Computed values

Hg2SSe in P3m1, (11-20) surface, 4.3 Å film
functional: DFT (LDA)
remark: doubtful: it includes the strain energy of another functional's geometry
surface energy: 0.23 J/m^2

PbFCl-type yttrium oxide chloride, zirconium incorporated on the yttrium sublattice (ZrY), 1 out of 8
functional: DFT (r2SCAN)
M_tot per cell: 1 μ_B
maximum site-projected spin moment: 0.638 μ_B

Ge2Sb2Te5 in Cm, (010) surface, 12.0 Å film
functional: DFT-PBEsol
calculated smallest valence-to-conduction band gap at the same k-point: 0.339 eV
lab value: bulk Ge2Sb2Te5 (hexagonal, P-3m1): optical gap = 0.5 eV

HfZrN2 in P4/nmm
functional: DFT-PBEsol
a-axis lattice constant: 3.198 angstrom
c: 9.059 angstrom

AsGaSe2Te in Cm, sheet, 1 layer
functional: LAK
remark: doubtful
ionization energy: 5.38 eV

cubic Li3TlTe3 in Pm-3m, No. 221, tin incorporated on the thallium sublattice (SnTl), 1 out of 4
functional: DFT (r2SCAN)
remark: doubtful
ΔE_sub: -0.92 eV

α-quartz GeO2 in P3221, (0001) surface, 9.5 Å film
functional: DFT-PBEsol
ionization energy: 8.24 eV

orthorhombic TiPtSi in Pnma, No. 62, (010) face, 3.8 Å slab
functional: CHGNet 0.3.0+D3(BJ) (machine-learned potential)
surface energy: 1.63 J/m^2

AgBP2S6 in C2, sheet, 2 layers
functional: rVV10
E_vac − E_CBM: 4.66 eV

trigonal Nb2CN in P3m1, No. 156, (11-20) face, 8.1 Å slab
functional: DFT-PBEsol
average nearest-neighbor distance: 1.997 angstrom
film thickness measured between the outermost atomic centers: 6.632 angstrom
separation of the closest pair of atoms: 1.948 angstrom

trigonal mercury monoxide in P3221, No. 154, nitrogen incorporated on the oxygen sublattice (NO), (0001)-oriented, in-plane biaxial strain of -0.75%, 1 of 12 sites doped
functional: HSE06@PBE
calculated largest E_g near the Fermi energy: 1.626 eV
calculated highest occupied to lowest unoccupied eigenvalue gap: 1.626 eV
M_tot per cell: 1 μ_B
maximum site-projected spin moment: 0.277 μ_B
lab value: undoped HgO (Pnma): band gap = 1.9 eV (powder)

B1 vanadium(IV) carbide, (001) face, 14.4 Å slab
functional: DFT (LDA)
remark: doubtful: it includes the strain energy of another functional's geometry
surface energy: 1.79 J/m^2
lab value: VC (Fm-3m): mean surface energy = 1.35 J/m²

perovskite potassium zinc trifluoride in Pm-3m, No. 221
functional: r2SCAN+D3(BJ)
remark: doubtful
hole eff. mass (directional harmonic avg.): 1.117 m_e

B1 aluminium arsenide, (001) face, 13.1 Å slab
functional: r2SCAN+D4
surface energy: 0.63 J/m^2

monoclinic Hf4AuCu in C2/m, No. 12, (100) face, 22.9 Å slab
functional: DFT-PBE
average nearest-neighbor distance: 2.870 angstrom
film thickness measured between the outermost atomic centers: 20.71 angstrom
separation of the closest pair of atoms: 2.767 angstrom

monoclinic AlBP2 in C2/m, No. 12, germanium incorporated on the phosphorus sublattice (GeP) (next to 1 B), 6.25% Ge doping
functional: revPBE+D3(BJ)
D(E) averaged from about 0.4 eV below to about 0.4 eV above E_F: 0.114 states/eV per atom

orthorhombic chromic anhydride in Ama2, No. 40
functional: DFT (r2SCAN)
calculated largest E_g near the Fermi energy: 2.258 eV
calculated highest occupied to lowest unoccupied eigenvalue gap: 2.258 eV
lab value: optical gap = 2.0 eV (crystalline)

NbMoW2S3Se5 in Pm
functional: PBE+D3(BJ)
average distance from W to its 6 nearest neighbors: 2.488 angstrom
average distance from Mo to its 6 nearest neighbors: 2.493 angstrom

orthorhombic In3PAs2 in Pmm2, No. 25, germanium incorporated on the phosphorus sublattice (GeP), 1 out of 4
functional: DFT (r2SCAN)
a-axis lattice constant: 4.292 angstrom
b: 12.92 angstrom
c: 6.019 angstrom
mean dopant–neighbour distance over the 4 closest atoms: 2.610 angstrom
atomic volume change ΔΩ/Ω_0: 0.991 %

Au3CuIn2, (110)-oriented film, ~8 Å thick
functional: r2SCAN+SOC
calculated E_g: 0.00 eV

LiNCO in Cm
functional: DFT-PBE
a-axis lattice constant: 5.716 angstrom
b: 3.299 angstrom
c: 5.149 angstrom
crystal density: 1.800 g/cm³
average nearest-neighbor distance: 1.446 angstrom
average distance from Li to its 6 nearest neighbors: 2.247 angstrom

MgTiO3, sheet
functional: DFT (r2SCAN)
ionization energy: 5.39 eV

C15 ZrZn2, neutral boron interstitial (B_{i}), Zr-rich case, periodic cell with 24 atoms
functional: DFT-PBEsol
formation enthalpy: 1.29 eV

orthorhombic strontium titanium trioxide in Amm2, No. 38, niobium incorporated on the titanium sublattice (NbTi), 25% Nb doping
functional: DFT-PBEsol
a-axis lattice constant: 3.929 angstrom
b: 5.556 angstrom
c: 5.556 angstrom
mean dopant–neighbour distance over the 6 closest atoms: 1.970 angstrom
atomic volume change ΔΩ/Ω_0: 2.408 %